DFT results

* PbS (P63mc), +1% biaxial strain in the (0001) plane: r²SCAN0 computed band gap 1.6 eV; vs observed: unstrained PbS (NaCl type, Fm-3m): band gap 0.42 eV (300 K, direct)
* Sr2HfO4 (I4/mmm), at 15 GPa: LDA (VWN) computed band gap 3.6 eV
* Co5Al6 (Immm): r²SCAN density 5.682 g/cm³, mean distance to the nearest neighbour 2.425 Å, lattice constant a 4.002 Å, lattice constant b 5.564 Å, lattice constant c 11.98 Å, mean distance from the Co site to its first shell of neighbours 2.577 Å
* AgAlTe2 (Pmn21): OFR2 (remark: doubtful: it includes the strain energy of another functional's geometry) energy relative to the I-42d order 76.89 meV/atom
* C4H10N12O8 (C2/c), at 3 GPa: rVV10 volume 9 Å³ per atom; vs observed: C4H10N12O8 (C2/c) at ambient pressure: volume 10.27 Å³/atom (296 K, diffraction)
* CeGaO3 (R-3c): SevenNet-l3i5 (machine-learned potential) (remark: without LO-TO splitting) highest zone-center phonon 663 cm⁻¹
* Cu2BiSbS2Cl4 (Amm2): AM05 computed band gap 0.5 eV
* NbS3-I (P-1): HSE06+D3 computed band gap 1.2 eV; vs observed: band gap 1.0 eV (photoconduction edge)